First-principles data

| Formula | Symmetry | System | Functional | Remark | Result | expt. |
|---|---|---|---|---|---|---|
| GaSc₂YN₄ | No. 139 | - | PBEsol | - | elastic constant C13 135.4 GPa; elastic constant C33 385.3 GPa; elastic constant C44 128.2 GPa; Poisson's ratio (Hill average) 0.240; longitudinal speed of sound in a polycrystal 8.131 km/s; transverse speed of sound in a polycrystal 4.753 km/s | - |
| CuAuBi₂S₄ | No. 6 | - | PBEsol | doubtful: the gap is so narrow that the bands may be crossed or inverted | calculated band gap 0.07 eV | - |
| VS2 | - | sheet, on the lattice of TaS2 | WC | without LO-TO splitting | highest zone-center phonon frequency 367 cm⁻¹ | - |
| ordered PbTe₀.₅S₀.₅ | No. 123 | - | PET-OMAD-S (machine-learned potential) | without LO-TO splitting | highest zone-center phonon frequency 97 cm⁻¹ | - |
| V₂Nb₃N₅ | No. 38 | - | PET-OMat-S (machine-learned potential) | - | formation energy -1.12 eV per atom | - |
| SiO₂ | No. 46 | +0.75% biaxial strain in the (100) plane | PBEsol | - | energy relative to the unstrained cell 0.157 meV/atom; mean in-plane stress, positive in tension 0.202 GPa | - |
| cubic BiRb₃ | No. 225 | +0.8% uniaxial strain along [110] | PBEsol | - | volume 44.4 Å³ per atom | - |
| CrRbF₅ | No. 1 | - | PBE+U | - | net magnetic moment 0.00 μB per atom | - |
| ScCd2VO6 | Cmc21 | - | PBE+U | - | formation energy -2.37 eV per atom | - |
| Ag₅Co₆Ru₃ | No. 156 | - | PBEsol | doubtful | net magnetic moment 0.61 μB per atom | - |
| ZrTi2N3 | Immm | -1% biaxial strain in the (001) plane | PBE | - | density of states within about 0.2 eV of the Fermi level 0.424 states/eV per atom; energy relative to the unstrained cell 3.695 meV/atom; mean in-plane stress, positive in tension -5.491 GPa | - |
| VSe₂ | No. 164 | - | PBE+D3(BJ) | doubtful | net magnetic moment 0.16 μB per atom | - |
| PbBa₂As₂ | No. 36 | - | PBEsol | - | density 6.402 g/cm³; mean distance to the nearest neighbour 2.979 Å; lattice constant a 4.438 Å; lattice constant b 20.64 Å; lattice constant c 7.156 Å; mean distance from the Pb site to its 4 nearest neighbours 2.987 Å | - |
| SnMgN₂ | No. 122 | - | PW91 | - | formation energy -0.36 eV per atom | - |
| KCu2NbSe4 | Ama2 | -1.6% biaxial strain in the (001) plane | PBE | - | volume 26.4 Å³ per atom | unstrained KCu2NbSe4 (Ama2): volume 25.42 Å³/atom (diffraction) |
| delafossite InCuO₂ | - | -1% biaxial strain in the (10-10) plane | PBEsol | - | strain normal to the (10-10) plane 1.054 % | - |
| TaScO₄ | No. 14 | -3.6% biaxial strain in the (001) plane | HSE06 | - | calculated smallest direct gap 5.565 eV | - |
| NiPt6Ga | P4/mmm | - | PBEsol | - | density of states within about 0.4 eV of the Fermi level 1.118 states/eV per atom | - |
| Co₃Pd₂RuSi₃ | No. 38 | - | PBEsol | - | formation energy -0.49 eV per atom | - |
| Ge | - | - | LDA | doubtful | density of states within about 0.2 eV of the Fermi level 0.019 states/eV per atom | - |
| ordered In₀.₅Ga₀.₂₅Al₀.₂₅N | No. 82 | - | PBE | - | lattice constant a 4.783 Å; lattice constant c 9.374 Å; density 5.922 g/cm³; mean distance to the nearest neighbour 1.988 Å | - |
| ScInSe2Te | R3m | - | GW (G₀W₀@PBE) | - | calculated band gap 0.76 eV | - |
| FeMnY₂O₆ | No. 14 | - | PBE+U | - | formation energy -2.95 eV per atom | - |
| Si₂CGe | No. 115 | - | LDA | - | density of states within about 0.2 eV of the Fermi level 0.204 states/eV per atom | - |